GGA-PBEsol gives ZnTe [F-43m] an atomic volume of 27.9 A^3/atom. In the lab, ZnTe (F-43m) shows a volume of 28.22 Å³/atom (diffraction). GGA-PBE gives Zn<sub>5</sub>Se<sub>2</sub>Te<sub>3</sub> [I-4m2, no. 119] (uniaxially strained by -1.5% along [001]) an atomic volume of 27.0 A^3/atom.